Computed values

Compound	Space group	Case	Method	Remark	Cell volume per atom [Å³ per atom]	experiment
Ta5VCr2	I4/mmm	+3% biaxial strain in the (110) plane	r2SCAN	-	16.3	-
cubic SrTiO3	Pm-3m	-1.2% biaxial strain in the (111) plane	rigid-ion Morse (force field)	-	11.9	unstrained SrTiO3 (Pm-3m): volume 11.85 Å³/atom (diffraction)
trigonal ordered Cr3Sn0.5Si0.5	P3, #143	-	PET-OMat-S (machine-learned potential)	-	12.6	-
triclinic C8H26Al2N4	P-1, #2	at 4.5 GPa	HSE06+D3	-	6.7	-
NiSi	C2/m	-	CHGNet 0.3.0 (machine-learned potential)	-	12.1	NiSi (Pnma): volume 12.10 Å³/atom (diffraction)
orthorhombic V5PtC2	Immm, #71	-	HSE06	-	11.3	-
cubic ordered Sr3Al0.5In0.5O	Fm-3m, #225	+0.75% biaxial strain in the (001) plane	PET-MAD-S 1.6 (machine-learned potential)	-	28.4	-
rhombohedral IrIn6O12	R-3, #148	+1% uniaxial strain along [0001]	N12	-	12.2	-
rhombohedral ordered SnS0.25Te0.75	R3m, #160	-	MACE-MPA-0 (machine-learned potential)	-	32.3	-
cubic Mn23C6	Fm-3m, #225	at 4.5 GPa	PBEsol	doubtful	9.1	Mn23C6 (Fm-3m) at ambient pressure: volume 10.25 Å³/atom (298 K, diffraction)
trigonal In4Al2Sb3As3	P3m1, #156	-	mBEEF	-	29.8	-
orthorhombic GeSSe	I2_12_12_1, #24	-	r2SCAN	-	26.2	-
monoclinic ordered Rb0.25K0.75GaH	Pm, #6	-	PBEsol	-	21.8	-
cubic triuranium silicide (U3Si)	Pm-3m, #221	-	MACE-MPA-0 (machine-learned potential)	-	19.0	volume 20.52 Å³/atom (diffraction)
tetragonal LaZn2SbAs	P4/nmm, #129	-	HSE06	-	23.0	-
RbF	R3m	-	PET-MAD-S 1.6 (machine-learned potential)	-	22.2	RbF (Fm-3m): volume 22.43 Å³/atom (diffraction)